DFT results

formula  space group  system  theory  remark  result  expt.
K3Ba3NbO7  R3  -  HSE06  -  calculated band gap Eg 4.69 eV  -
HfMo2O8  R-3  -  r2SCAN  with most of the surface rearranged  flatness of the Wulff polyhedron 1  -
ordered HfRu2Sn0.5Ge0.5  P4/mmm  (111) slab  r2SCAN  -  γ_surf 2.45 J/m2  -
ordered YMg0.5Cd1.5AsSe2  Pm  -  r²SCAN+rVV10  -  bulk modulus B0 58 GPa  -
LiFePO4  Pnma  (010) surface  r2SCAN  -  γ_surf 0.78 J/m2  -
La8Pt8H  Cmm2  no spin  r2SCAN  -  formation energy -1.21 eV per atom  -
VIr2Pt6  P-31m  -  r2SCAN  -  formation energy -0.20 eV per atom  -
NiGe2  Cmcm  dilute As solute  r2SCAN  -  Ge-site substitutional solution enthalpy of As -0.18 eV; ΔH_sol(As on Ge site) at saturation -0.03 eV; volume change per As atom substituting for Ge 0.5 Å^3  -
Ti2Nb3Al2Si2  Pnma  -  r2SCAN  -  shear elastic modulus 89 GPa; Young's modulus (Y) 225 GPa  -
GaSbSiSe2  P63mc  -  r²SCAN+rVV10  -  shear elastic modulus 22 GPa; Young's modulus (Y) 56 GPa  -
Ta2IrPtGaGe  R3m  -  r2SCAN  -  formation energy -0.69 eV per atom  -
Nb4Mn3Fe  Im-3m  -  r2SCAN  -  cell volume per atom 14.3 A^3/atom  -
calcite-type indium borate  -  -  r²SCANh  -  cell volume per atom 10.4 A^3/atom  volume 10.36 Å³/atom (296 K, diffraction)
ZnGa2TeSe3  P1  -  the study of doping limits (r²SCAN+rVV10, against HSE06's band edges)  -  p-type Fermi-level pinning energy above the valence-band maximum 0.57 eV; n-type doping limit below the conduction band minimum 0.62 eV; minimum of the electron and hole doping limits 0.57 eV  -
Y3Mg2AlSi2O12 garnet  I41/acd  -  r2SCAN  -  formation energy -3.47 eV per atom  -
Ta2Si  I4/mcm  -  r2SCAN  -  shear elastic modulus 124 GPa; Young's modulus (Y) 315 GPa  -